DFT results

Compound	Symmetry	Theory	Atomic volume [Å³ per atom]	observed
CaY	R-3m	DFT (r2SCAN)	37.4	-
Cs<sub>2</sub>TiW<sub>3</sub>O<sub>12</sub>	R-3m	DFT (r2SCAN)	15.1	-
K<sub>3</sub>Mg<sub>2</sub>CdF<sub>9</sub>	P-3m1	DFT (r2SCAN)	13.9	-
Mn<sub>3</sub>TiSb<sub>2</sub>(PO<sub>4</sub>)<sub>6</sub>	P1	r2SCAN+U	13.0	-
C<sub>16</sub>H<sub>32</sub>Cl<sub>2</sub>Ga<sub>2</sub>N<sub>2</sub>O<sub>2</sub>	P-1	r2SCAN+rVV10	9.5	-
Y4As3P	Cmmm	DFT (r2SCAN)	24.3	-
MoSe2Cl12	Fdd2	r2SCAN+U+rVV10	25.6	volume 26.17 Å³/atom (diffraction)
osmium tetrabromide (OsBr<sub>4</sub>)	Pbca	r2SCAN+rVV10	27.6	-
Ca2PdCu3Sb4	P-4m2	DFT (r2SCAN)	21.8	-
ZrPd<sub>4</sub>Zn<sub>2</sub>In	P4/mmm	DFT (r2SCAN)	16.0	-
La<sub>4</sub>N<sub>2</sub>S	C2/m	DFT (r2SCAN)	24.1	-
WNi<sub>3</sub>Rh	P2<sub>1</sub>/m	DFT (r2SCAN)	12.1	-
Tl3Sc3ZrTe8	R-3m	r2SCAN+rVV10	32.5	-
Ca4AsS2Br	I4/mmm	r2SCAN+rVV10	24.8	-
Ho<sub>2</sub>Sc<sub>2</sub>BCl<sub>5</sub>	C2/m	DFT (r2SCAN)	22.7	-
Ta<sub>3</sub>V<sub>7</sub>Si<sub>6</sub>	P-62m	DFT (r2SCAN)	13.9	-